Simulation summary

| Crystal | Symmetry | Case | Method | Remark | Result | experiment |
|---|---|---|---|---|---|---|
| NiCu3Ag2Si2 | R3m | pressure: 3 GPa | LDA | - | density of states within about 0.2 eV of the Fermi level 0.343 states/eV per atom | - |
| Si3C | P-4m2 | +1.2% biaxial strain parallel to (001) | GFN1-xTB (tight binding) | - | density of states within about 0.2 eV of the Fermi level 0.130 states/eV per atom; energy relative to the unstrained cell 2.727 meV/atom; mean in-plane stress, positive in tension 2.348 GPa | - |
| Bi2MnCa | P4/nmm | - | PW91 | - | density of states within about 0.2 eV of the Fermi level 0.308 states/eV per atom; largest spin moment on one atom 3.994 μB | ordered moment 3.68 μB (single crystal, for Mn, 50 K, single-crystal neutron diffraction) |
| Cu6Pt | R-3m | - | optB88-vdW | - | density of states within about 0.2 eV of the Fermi level 0.317 states/eV per atom | - |
| RuHfSi | F-43m | - | r²SCAN | - | density of states within about 0.2 eV of the Fermi level 1.185 states/eV per atom; mean Fermi velocity 3.326 10⁵ m/s | - |
| TaW4CN4 | P-6m2 | - | r²SCAN | - | density of states within about 0.2 eV of the Fermi level 0.367 states/eV per atom | - |
| Al3Cu2 | P-3m1 | - | PBEsol | - | density of states within about 0.2 eV of the Fermi level 0.260 states/eV per atom | - |
| fluorite-type cobalt disilicide | - | +0.5% biaxial strain parallel to (001) | LDA | - | density of states within about 0.2 eV of the Fermi level 0.333 states/eV per atom; mean Fermi velocity 7.631 10⁵ m/s; energy relative to the unstrained cell 0.493 meV/atom; mean in-plane stress, positive in tension 1.206 GPa | - |
| W2TiN3 | I4/mmm | same cell size and shape as ZrW2N3 | r²SCAN | - | density of states within about 0.2 eV of the Fermi level 0.535 states/eV per atom | - |
| ZnPdTi2 | P4/mmm | +1% biaxial strain parallel to (001) | PBE | - | density of states within about 0.2 eV of the Fermi level 1.117 states/eV per atom; mean Fermi velocity 2.577 10⁵ m/s; energy relative to the unstrained cell 0.526 meV/atom; mean in-plane stress, positive in tension 0.825 GPa | - |
| Sn4Cu3Au | P-3m1 | +2.4% shear, axes [11-20] and [1-100] | PBE | - | density of states within about 0.2 eV of the Fermi level 0.353 states/eV per atom; energy relative to the unstrained cell 0.768 meV/atom; shear stress 0.524 GPa | - |
| PtSnNbS6 | Cm | -1.6% biaxial strain parallel to (010) | PBE+D3(BJ) | - | density of states within about 0.2 eV of the Fermi level 0.411 states/eV per atom; energy relative to the unstrained cell 3.125 meV/atom; mean in-plane stress, positive in tension -1.436 GPa | - |
| Tl3In3LuMg | P-4m2 | +1% (001) biaxial strain, out-of-plane dimension fixed | r²SCAN | - | density of states within about 0.2 eV of the Fermi level 0.498 states/eV per atom | - |
| TiBr3 (titanium tribromide) | - | atomically thin sheet, uniaxial strain of -0.75% parallel to the shortest primitive vector | PBEsol | - | density of states within about 0.2 eV of the Fermi level 0.497 states/eV per atom; spin polarisation near the Fermi level 99.67 %; largest spin moment on one atom 0.774 μB; energy relative to the unstrained cell 0.203 meV/atom; uniaxial stress, positive in tension -0.225 N/m | - |
| NbTaTi2N4 | R3m | +0.8% biaxial strain parallel to (0001) | LDA | - | density of states within about 0.2 eV of the Fermi level 0.434 states/eV per atom | - |
| ZrMoSi | P-62m | on the lattice of ZrRuSi | PBEsol | - | density of states within about 0.2 eV of the Fermi level 0.974 states/eV per atom | - |
| alpha-Ti | P63/mmc | at 16 GPa | PBEsol | - | density of states within about 0.2 eV of the Fermi level 0.974 states/eV per atom; mean Fermi velocity 2.930 10⁵ m/s; Drude plasma energy (mean over directions) 4.359 eV; Drude plasma energy (in the basal plane) 4.277 eV; Drude plasma energy (along c) 4.519 eV; resistivity times mean free path, ρλ (mean over directions) 10.26 10⁻¹⁶ Ω m² | Ti (P63/mmc) at ambient pressure: plasma energy 2.52 eV (Drude fit by eye to infrared optical constants) |
| VHI | P6_3/mmc | pressure: 2 GPa | AM05 | - | density of states within about 0.2 eV of the Fermi level 1.168 states/eV per atom; spin polarisation near the Fermi level 100 %; largest spin moment on one atom 2.727 μB | - |
| tetrataenite (FeNi) | - | - | PBEsol | - | density of states within about 0.2 eV of the Fermi level 0.645 states/eV per atom; mean Fermi velocity 4.606 10⁵ m/s; spin polarisation near the Fermi level -43.96 %; largest spin moment on one atom 2.675 μB | Fe0.5Ni0.5 (alloy, Fm-3m): ordered moment 2.6 μB (for Fe, neutron diffraction and magnetometry) |
| SnCd2Se2Te | P3m1 | pressure: 6 GPa | LDA (VWN) | - | density of states within about 0.2 eV of the Fermi level 0.148 states/eV per atom | - |
| ZrTiSi2 | Pmn21 | -4.5% uniaxial strain along [010], other dimensions held | LDA | doubtful: the average over energy may be far from the value at the Fermi level itself, and can even change the other way | density of states within about 0.2 eV of the Fermi level 0.292 states/eV per atom | - |
| Zr2Hf2N3 | R3m | - | AM05 | - | density of states within about 0.2 eV of the Fermi level 0.641 states/eV per atom | - |
| ordered Ba0.5Sr0.5Ga4 | C2/m | under uniaxial strain of +2% in the [100] direction | RPBE | - | density of states within about 0.2 eV of the Fermi level 0.263 states/eV per atom; energy relative to the unstrained cell 1.395 meV/atom; uniaxial stress, positive in tension 1.061 GPa | - |
| NbTiZrN3 | Imm2 | - | WC | - | density of states within about 0.2 eV of the Fermi level 0.404 states/eV per atom | - |